DFT results

Rb2CuCl4 in Cmce by r²SCAN+D3 => isotropic shear modulus 8.92 GPa, isotropic Young's modulus 23.4 GPa, isotropic Poisson's ratio 0.309, elastic constant C11 49.4 GPa, elastic constant C12 13.2 GPa, elastic constant C13 13.2 GPa
SmRh2 in Fd-3m by r²SCAN+D4 => lattice constant a 7.529 Å [experiment: a = 7.505 Å (diffraction)]
α-dicobalt silicate by DFT-PBEsol => energy of formation -1.5 eV per atom [experiment: formation enthalpy = -336.2 kcal/mol (298 K)]
spinel ZnFe2O4 in Fd-3m, on the r2SCAN+U structure by G₀W₀@HSE06 => calculated least direct gap 3.73 eV [experiment: smallest direct gap = 2.33 eV (spinel, ceramic, optical, partially inverted spinel, diffuse reflectance)]
tetraboron carbide in Cm, No. 8 by DFT-HSE06 (remark: in the model cell's axes, which needn't be the real crystal's) => elastic constant C11 529 GPa, elastic constant C12 103 GPa, elastic constant C13 95.4 GPa, elastic constant C33 587 GPa, elastic constant C44 217 GPa, elastic constant C66 201 GPa
DyCuGe in P6₃mc, No. 186 by PBE+D3 => longitudinal speed of sound 4.54 km/s, transverse speed of sound 2.69 km/s, Debye temperature 335 K
CsCl-type ZrRu by RPBE => net moment 0.0 μB per atom
Li2ZnSnSe4 in Pc by DFT-PBEsol => calculated least direct gap 1.56 eV [experiment: band gap = 2.0 eV (monoclinic)]